First-principles data

mBEEF run on NaCuS (space group F-43m) finished: electron effective mass = 0.17 electron masses
rev-vdW-DF2 run on monoclinic intermetallic Ta10PdPt (space group No. 12) (remark: doubtful: it includes the strain energy of another functional's geometry) finished: energy of mixing from Ta5Pd and Ta5Pt in the Cmmm structure = -1.529 meV/atom
revPBE0+SOC run on monoclinic Ga2Al2PSb2As (space group No. 5) finished: volume = 25 Å³ per atom
HSE run on cubic intermetallic YPtPdIn (space group No. 216) (remark: without LO-TO splitting) finished: highest zone-center phonon = 176 cm⁻¹
r²SCAN run on rhombohedral zirconium molybdenum nitride (Zr3Mo3N4) (space group No. 155) finished: resistivity from phonons at 300 K (in the basal plane) = 85.37 μΩ cm, resistivity from phonons at 300 K (along c) = 67.94 μΩ cm, electron-phonon coupling constant λ = 0.683, electrons' mean free path at 300 K = 2.255 nm
r2SCAN+rVV10 run on monoclinic MoTeS4 (space group No. 10), (100) in-plane biaxial strain of +3% finished: lattice constant a = 6.062 Å, lattice constant b = 3.766 Å, lattice constant c = 6.612 Å, density = 4.142 g/cm³, mean distance to the nearest neighbour = 2.511 Å, shortest distance from Te to its first shell of neighbours = 2.626 Å
PET-MAD-S 1.6 (machine-learned potential) run on CuIr3 (space group Cmmm) finished: bulk modulus = 242 GPa
PET-MAD-S 1.6 (machine-learned potential) run on HfVSn (space group I4/mmm) finished: formation energy = -0.2 eV per atom
r²SCAN run on monoclinic NaAgTl2S2Se2 (space group No. 5) finished: hole mass (harmonic mean over directions) = 0.271 m_e, highest zone-centre vibration of the computed cell = 268.8 cm⁻¹
r²SCAN run on AuCuGa2Te3Se (space group Cm) finished: calculated band gap = 0.0 eV
HSE12 run on RuCuAl (space group P-3m1) finished: volume = 13 Å³ per atom
r²SCAN run on orthorhombic intermetallic Ni2AgAl (space group No. 69) finished: lattice constant a = 5.504 Å, lattice constant b = 5.509 Å, lattice constant c = 6.725 Å, density = 8.216 g/cm³, mean distance to the nearest neighbour = 2.572 Å, mean distance from Ag to its 12 nearest neighbours = 2.633 Å
r²SCAN run on orthorhombic ordered Ta2.5Nb1.5Pt (space group No. 38) finished: density = 15.00 g/cm³, mean distance to the nearest neighbour = 2.775 Å, lattice constant a = 3.552 Å, lattice constant b = 4.384 Å, lattice constant c = 22.38 Å, mean distance from Ta to its 14 nearest neighbours = 3.045 Å
r²SCAN run on tetragonal lanthanum gold nitride (La3AuN3) (space group No. 123) finished: calculated band gap = 0.0 eV
r2SCAN+rVV10 run on Ga3AlN4 (space group R3m), +0.8% uniaxial strain along [11-20] finished: calculated band gap = 2.6 eV; vs measured: Ga3AlN4 (alloy, P63mc): band gap 3.95 eV (film, 106 nm, 300 K, spectroscopic ellipsometry)
HSE run on tetragonal Al2NP (space group No. 115) finished: elastic constant C13 = 104.9 GPa, elastic constant C33 = 154.4 GPa, elastic constant C44 = 82.66 GPa, Poisson's ratio (Hill average) = 0.278, Vickers hardness (empirical estimate) = 10.54 GPa, longitudinal speed of sound in a polycrystal = 8.984 km/s
SevenNet-l3i5 (machine-learned potential) run on trigonal intermetallic SrAu2AgAl2 (space group No. 164) finished: bulk modulus = 61 GPa
PET-OMAD-S (machine-learned potential) run on cubic cesium strontium cadmium chloride (Cs2SrCdCl6) (space group No. 225), (110) in-plane biaxial strain of +0.8% finished: volume = 32 Å³ per atom
LDA run on monoclinic hafnium platinum sulfide (HfPt2S6) (space group No. 12) (remark: doubtful: it includes the strain energy of another functional's geometry) finished: formation energy = -0.9 eV per atom
PET-OMat-S (machine-learned potential) run on hexagonal yttrium copper silicide (YCuSi) (space group No. 189) (remark: without LO-TO splitting) finished: highest zone-center phonon = 330 cm⁻¹
HSE run on trigonal VSnS2Se2 (space group No. 164), in the NbSnS2Se2 lattice (remark: doubtful) finished: calculated band gap = 0.5 eV
GGA-PBEsol run on trigonal intermetallic V2W (space group No. 164) finished: lowest optical phonon at the zone centre (negative if imaginary) = 195.9 cm⁻¹, resistivity from phonons at 300 K (in the basal plane) = 13.73 μΩ cm, resistivity from phonons at 300 K (along c) = 14.64 μΩ cm, electron-phonon coupling constant λ = 0.610, electrons' mean free path at 300 K = 4.595 nm
GW (G0W0@r2SCAN) run on LaAuSe2 (space group Pnnm), on the lattice of LaAuS2 finished: calculated band gap = 1.8 eV
r²SCAN run on cubic intermetallic Pd3In (space group No. 221), +0.8% [110] uniaxial strain finished: density of states within about 0.2 eV of the Fermi level = 0.730 states/eV per atom, mean Fermi velocity = 3.860 10⁵ m/s, energy relative to the unstrained cell = 0.291 meV/atom, uniaxial stress, positive in tension = 0.782 GPa
LDA run on monoclinic CsRb2InBrCl3 (space group No. 6) (remark: doubtful: the cell and its end members may not have kept one structure) finished: energy of mixing from CsRb2InBr4 and CsRb2InCl4 in the P2/m structure = 7.132 meV/atom
PET-OMat-S+D3(BJ) (machine-learned potential) run on monoclinic silver cobalt sulfide (AgCoS2) (space group No. 12) finished: volume = 17 Å³ per atom
r²SCAN run on monoclinic Zn3CdO2S2 (space group No. 5), (001) in-plane biaxial strain of +1% finished: static dielectric constant = 10
evGW0@r2SCAN run on ZnWO4 (space group P2/c), +2.4% uniaxial strain along [001] finished: calculated smallest direct gap = 4.928 eV
HSE run on AgHg2ScSe4 (space group I-42m), on the lattice of AgHg2AlSe4 finished: calculated smallest direct gap = 1.585 eV
MACE-MPA-0 (machine-learned potential) run on triclinic MgTl2SeSTe2 (space group No. 1) finished: lowest optical phonon at the zone centre (negative if imaginary) = 32.97 cm⁻¹
GGA-PBEsol run on RbCs2NbO4 (space group I-42m) finished: electron effective mass = 0.52 electron masses
HSE run on cubic intermetallic TiPt2In (space group No. 225), in the TiNi2In lattice finished: calculated band gap = 0.0 eV